First-principles data

According to GGA-PBEsol, beta-silicon carbide has a lattice constant a of 4.364 Å, a density of 3.203 g/cm³, a mean distance to the nearest neighbour of 1.890 Å, a shortest distance from Si to its first shell of neighbours of 1.890 Å and a longest distance from Si to its first shell of neighbours of 1.890 Å. In experiments on it, a = 4.36 Å (3C, 300 K) and the density is 3.211 g/cm³ (3C).
According to GGA-PBEsol, NaCl-type hafnium carbide (P = 4 GPa) has a lattice constant a of 4.583 Å, a density of 13.14 g/cm³, a mean distance to the nearest neighbour of 2.291 Å, a shortest distance from C to its first shell of neighbours of 2.291 Å, a longest distance from C to its first shell of neighbours of 2.291 Å and a change in volume of -1.549 %. Experimentally, HfC (NaCl type, Fm-3m) at ambient pressure has a = 4.644 Å and a density of 12.6 g/cm³.
At the GGA-PBEsol level, ordered Sc0.5In0.5N [P-4m2] ((001) plane strained biaxially by -0.5%) shows a lattice constant a of 3.476 Å, a lattice constant c of 4.870 Å, a density of 5.298 g/cm³, a mean distance to the nearest neighbour of 2.105 Å, a shortest distance from N to its first shell of neighbours of 2.086 Å and a longest distance from N to its first shell of neighbours of 2.159 Å.
According to r²SCAN, Rh (rhodium) has a lattice constant a of 3.805 Å, a density of 12.41 g/cm³, a mean distance to the nearest neighbour of 2.690 Å and a mean distance from Rh to its 12 nearest neighbours of 2.690 Å. In the lab, it shows a = 3.8 Å (fcc, 298 K) and a density of 12.4 g/cm³ (fcc, 293 K).
According to GGA-PBEsol, Ti2CGe MAX phase [P63/mmc] (at 6 GPa) has a lattice constant a of 3.018 Å, a lattice constant c of 12.75 Å, a density of 5.955 g/cm³, a mean distance to the nearest neighbour of 2.236 Å, a shortest distance from Ge to its first shell of neighbours of 2.681 Å and a longest distance from Ge to its first shell of neighbours of 3.018 Å. Experimentally, Ti2CGe (H-phase, P63/mmc) at ambient pressure has a = 3.079, c = 12.93 Å (X-ray diffraction). Experimentally, Ti2CGe (P63/mmc) at ambient pressure has a density of 5.68 g/cm³ (theoretical density from lattice parameters).
According to r²SCAN, cesium silver antimony chloride double perovskite [Fm-3m] (P = 4 GPa) has a lattice constant a of 10.34 Å, a density of 4.259 g/cm³, a mean distance to the nearest neighbour of 2.794 Å, a shortest distance from Sb to its first shell of neighbours of 2.590 Å, a longest distance from Sb to its first shell of neighbours of 2.590 Å and a change in volume of -9.700 %. When Cs2AgSbCl6 (Fm-3m) at ambient pressure is measured, a = 10.664 Å (213 K, diffraction).
According to GGA-PBEsol, NiAs-type SnCu ((0001) plane strained biaxially by +1.2%) has a lattice constant a of 4.172 Å, a lattice constant c of 4.941 Å, a density of 8.128 g/cm³, a mean distance to the nearest neighbour of 2.589 Å, a shortest distance from Sn to its first shell of neighbours of 2.707 Å and a longest distance from Sn to its first shell of neighbours of 2.707 Å. Experimentally, unstrained SnCu (NiAs type (B8), P63/mmc) has a = 4.2, c = 5.1 Å.
According to GGA-PBEsol, antifluorite Li2Te [Fm-3m] (+2.4% uniaxial strain along [111]) has a lattice constant a of 6.482 Å, a density of 3.453 g/cm³, a mean distance to the nearest neighbour of 2.795 Å, a shortest distance from Te to its first shell of neighbours of 2.795 Å, a longest distance from Te to its first shell of neighbours of 2.841 Å and a mean transverse strain of -0.426 %. In experiments on unstrained Li2Te (antifluorite, Fm-3m), a = 6.517 Å. In experiments on unstrained Li2Te (fluorite, Fm-3m), the density is 3.39 g/cm³ (X-ray).
According to GGA-PBEsol, α-Zr [P63/mmc] (at 6 GPa) has a lattice constant a of 3.114 Å, a lattice constant c of 5.055 Å, a density of 7.138 g/cm³, a mean distance to the nearest neighbour of 3.101 Å, a shortest distance from Zr to its first shell of neighbours of 3.101 Å and a longest distance from Zr to its first shell of neighbours of 3.114 Å. As measured, Zr (cph, P63/mmc) at ambient pressure has a = 3.23, c = 5.15 Å. As measured, Zr (hexagonal, P63/mmc) at ambient pressure has a density of 6.49 g/cm³.
At the GGA-PBEsol level, zincblende cadmium sulfide [F-43m] (P = 2 GPa) shows a lattice constant a of 5.775 Å, a density of 4.983 g/cm³, a mean distance to the nearest neighbour of 2.501 Å, a shortest distance from Cd to its first shell of neighbours of 2.501 Å, a longest distance from Cd to its first shell of neighbours of 2.501 Å and a change in volume of -2.953 %. Experimentally, CdS (cubic, F-43m) at ambient pressure has a density of 4.82 g/cm³. Experimentally, CdS (zincblende, F-43m) at ambient pressure has a = 5.82 Å (300 K).
According to GGA-PBEsol, delafossite silver indium oxide ((0001) plane strained biaxially by +3.6%) has a lattice constant a of 3.404 Å, a lattice constant c of 18.43 Å, a density of 6.861 g/cm³, a mean distance to the nearest neighbour of 2.094 Å, a shortest distance from Ag to its first shell of neighbours of 2.054 Å and a longest distance from Ag to its first shell of neighbours of 2.054 Å. When unstrained AgInO2 (3-layer polytype, R-3m) is measured, a = 3.276, c = 18.875 Å (powder X-ray diffraction).
At the GGA-PBEsol level, Sc2InN3 [I4/mmm] (-1.2% uniaxial strain along [001]) shows a lattice constant a of 3.206 Å, a lattice constant c of 13.50 Å, a density of 5.906 g/cm³, a mean distance to the nearest neighbour of 2.203 Å, a shortest distance from Sc to its first shell of neighbours of 2.171 Å and a longest distance from Sc to its first shell of neighbours of 2.267 Å.
According to GGA-PBEsol, TiN (titanium nitride) (P = 3 GPa) has a lattice constant a of 4.190 Å, a density of 5.585 g/cm³, a mean distance to the nearest neighbour of 2.095 Å, a shortest distance from Ti to its first shell of neighbours of 2.095 Å, a longest distance from Ti to its first shell of neighbours of 2.095 Å and a change in volume of -0.967 %. In the lab, TiN (cubic, Fm-3m) at ambient pressure shows a = 4.246 Å (298 K). In the lab, TiN (face-centred cubic, Fm-3m) at ambient pressure shows a density of 5.43 g/cm³.
According to r²SCAN, Ge2SiC [P-4m2] has a lattice constant a of 3.570 Å, a lattice constant c of 5.146 Å, a density of 4.693 g/cm³, a mean distance to the nearest neighbour of 2.149 Å, a shortest distance from Ge to its first shell of neighbours of 2.092 Å and a longest distance from Ge to its first shell of neighbours of 2.320 Å.
According to GGA-PBEsol, RuNi [R-3m] has a lattice constant a of 2.587 Å, a lattice constant c of 12.45 Å, a density of 11.03 g/cm³ and a mean distance to the nearest neighbour of 2.557 Å.
At the GGA-PBEsol level, Ge5Si [I-4m2] shows a lattice constant a of 3.979 Å, a lattice constant c of 16.87 Å, a density of 4.863 g/cm³ and a mean distance to the nearest neighbour of 2.429 Å.